Calculated properties

1. GeHf2O6 (C2): GGA-PBE hole mass (harmonic mean over directions) 3.963 m_e
2. SnS2 (Fd-3m): GLLB-SC calculated band gap 2.28 eV; vs observed: SnS2 (P-3m1): band gap 2.17 eV
3. Mn3Al (I4/mmm), on the lattice of Mn3Ga: GGA-PBEsol net moment 0.38 μB/atom
4. GaCuSrP2 (I-4m2): rev-vdW-DF2 volume 19.2 Å³/atom
5. Ge2Si3C3Sn2 (P3m1): PET-MAD-S 1.6 (machine-learned potential) (remark: doubtful: it includes the strain energy of another functional's geometry) energy of formation 0.42 eV/atom
6. indium monophosphide (InP): GW (G0W0@PBE) calculated smallest direct gap 0.937 eV; vs observed: band gap 1.34 eV (298 K)
7. CaHgOSe (P3m1): MACE-MPA-0 (machine-learned potential) (remark: without LO-TO splitting) top optical phonon 370 cm-1
8. PdNa2C2 (P-3m1), ε_biax = +2% in the (0001) plane: GGA-PBEsol (remark: doubtful) static permittivity 13.1
9. HfZrO4 (P-4m2): PET-OMat-S (machine-learned potential) volume 11.4 Å³/atom
10. copper indium phosphorus selenide (CuInP2Se6) (P-31c), ε_biax = +0.75% in the (0001) plane: SevenNet-0+D3(BJ) (machine-learned potential) volume 22.6 Å³/atom
11. MoTa (Cmmm), ε_biax = +0.75% in the (100) plane: r²SCAN density of states within about 0.2 eV of the Fermi level 0.721 states/eV per atom, mean Fermi velocity 6.542 10⁵ m/s
12. beta-YPS, uniaxial [010] strain of +1.5%: MACE-MPA-0 (machine-learned potential) volume 13.5 Å³/atom; vs observed: unstrained Y2Si2O7 (C2/m): volume 12.91 Å³/atom (100 K, diffraction)
13. Mg5LiO3F5 (R3m): vdW-DF2 mean electron mass 0.46 m_e
14. CuAgTi2 (P4mm), [001]–[100] shear strain: +2.25%: LDA density of states within about 0.2 eV of the Fermi level 0.562 states/eV per atom, mean Fermi velocity 3.869 10⁵ m/s, energy relative to the unstrained cell 2.292 meV/atom, shear stress 2.189 GPa
15. Cd2RhW (Fm-3m): GGA-PBE density of states within about 0.2 eV of the Fermi level 2.010 states/eV per atom, mean Fermi velocity 1.491 10⁵ m/s
16. B1 indium mononitride: CHGNet 0.3.0 (machine-learned potential) volume 13.2 Å³/atom; vs observed: InN (P63mc): volume 15.39 Å³/atom (diffraction)